Compound  Space group  System  Functional  Remark  Result  experiment
monoclinic ordered Mg₀.₁₂₅Zn₀.₈₇₅O  Cm  +1.6% biaxial strain in the (100) plane  r²SCAN  -  theoretical lowest direct bandgap 1.470 eV  -
B1 uranium arsenide  -  -  SevenNet-l3i5 (machine-learned potential)  -  K0 91 GPa  bulk modulus = 90 GPa
Rh2CoAs  I4/mmm  on the lattice of Rh2CoSb  PBEsol  -  density of states within about 0.2 eV of the Fermi energy 0.778 states/eV per atom; average vF 2.934 10⁵ m/s; spin polarisation near the Fermi level -19.14 %; largest local spin magnetic moment μ_spin 1.755 Bohr magnetons; magnetocrystalline anisotropy energy per unit volume (positive values favor an easy axis) 1.208 MJ/m³; orbital moment of the most magnetic element 0.134 Bohr magnetons  -
trigonal CrMgRbCsH₆  P3m1  spins alternating (0001) planes  r²SCAN  -  theoretical bandgap 0.7 eV  -
Cd3In2Al  Cmmm  -  r²SCAN  -  maximum distance from In to its first-shell neighbors 3.710 Å  -
orthorhombic CuNi₄Nd  Cmmm  -0.75% biaxial strain in the (001) plane  PBEsol  -  a-axis length 4.790 Å; b-axis lattice constant 8.406 Å; lattice constant c 3.968 Å; mass density 9.198 g/cc; mean NN distance 2.461 Å; maximum distance from Nd to its first-shell neighbors 3.128 Å  -
hexagonal Ga₂Pt₄TaSc  P6̄m2  at 6 GPa  HSE06  -  density of states within about 0.2 eV of the Fermi energy 0.337 states/eV per atom  -
orthorhombic AlNi₅Nb₂  Pmmm  -  PBEsol  -  V/N 13 Å³/atom  -
tetragonal Ti₄N₅  I4/m  +5.4% shear strain between [110] and [001]  LAK  -  reflectivity at 589 nm 38.00 %; refractive index at 589 nm 3.719; k (589 nm) 1.313; refractive index at 193 nm 2.196; k (193 nm) 1.895  -
triclinic SnCaCs₂O₄  P1  -  PBEsol  -  effective mass of electrons 0.35 m₀  -
orthorhombic PtTaSi  Pnma  -  PBEsol  -  density of states within about 0.4 eV of the Fermi energy 0.519 states/eV per atom  -
ZrAl3-type InPd₃  I4/mmm  -0.5% biaxial strain in the (110) plane  PET-OMAD-S (machine-learned potential)  -  ΔE vs. the undeformed cell 0.519 meV atom⁻¹; average in-plane normal stress (+ tensile, − compressive) -1.055 GPa  -
monoclinic copper germanium telluride  Cm  -  r²SCAN  -  ΔHf -0.1 eV/atom  Cu2GeTe3 (phase not stated): formation enthalpy = -92 kJ/mol (298 K, EMF)
rhombohedral In₅NAs₂Sb₂  R3m  -  r²SCAN  -  ΔHf -0.1 eV/atom  -
B2 cobalt monosilicide  -  -0.5% uniaxial strain along [111]  OFR2  -  V/N 10 Å³/atom  -
monoclinic PbK₂Br₄  C2/m  -  PBE0  -  theoretical bandgap 4.5 eV  -
monoclinic C₅H₅NO₃S  P2₁/c  at 4 GPa  HSE06+D3(BJ)  without LO-TO splitting  ω_max(Γ) 3328 1/cm  -
tetragonal ordered LaP₀.₅As₀.₅  P4/mmm  -  r²SCAN  -  V/N 29 Å³/atom  -
monoclinic FeOI  P2/c  -  vdW-DF-C09  doubtful: the gap is so narrow that the bands may be crossed or inverted  theoretical bandgap 0.1 eV  -
trigonal Mo₄Ti₅  P3̄m1  +1.2% biaxial strain in the (10-10) plane  HSE06  -  density of states within about 0.2 eV of the Fermi energy 0.797 states/eV per atom; ΔE vs. the undeformed cell 3.236 meV atom⁻¹; average in-plane normal stress (+ tensile, − compressive) 2.722 GPa  -
tetragonal ZrMoCN  P4mm  -  PBEsol  -  V/N 11 Å³/atom  -
rhombohedral Al₂Au₂Mg₂Sr  R3̄m  -  PET-MAD-S 1.6 (machine-learned potential)  -  lowest ω_opt(Γ) (< 0 if imaginary) 50.14 1/cm  -
PbWO4  I41/amd  -  PBEsol  -  V/N 17 Å³/atom  PbWO4 (I41/a): volume = 14.99 Å³/atom (290 K, diffraction)
cubic SbTe  Fm3̄m  -  PBEsol  -  ΔHf 0.0 eV/atom  -
monoclinic Pt₃Co₇Fe₂  Cm  -1% biaxial strain in the (001) plane  HSE12s  -  theoretical bandgap 0.0 eV  -
monoclinic Cu₈Ag  C2/m  -  MACE-MPA-0 (machine-learned potential)  -  V/N 13 Å³/atom  -
monoclinic Zn₂SrCs₂S₄  C2/m  -  GW (G0W0 from PBE)  -  theoretical lowest direct bandgap 3.835 eV  -
monoclinic Al₆Cu  C2/m  -  EAM (force field)  -  V/N 15 Å³/atom  -
monoclinic Cu₂ScYTe₄  P2/m  -  PBEsol  -  theoretical bandgap 0.0 eV  -
DyOF  R-3m  -  HSE06  -  theoretical bandgap 0.0 eV  -
rhombohedral BaIn₂CaCl₆  R3  -  PET-OMAD-S (machine-learned potential)  -  K0 19 GPa  -
trigonal Sn₂In₂Ag₅  P3̄m1  at 0.5 GPa  LDA  doubtful: the average over energy may be far from the value at the Fermi level itself, and can even change the other way  density of states within about 0.2 eV of the Fermi energy 0.284 states/eV per atom  -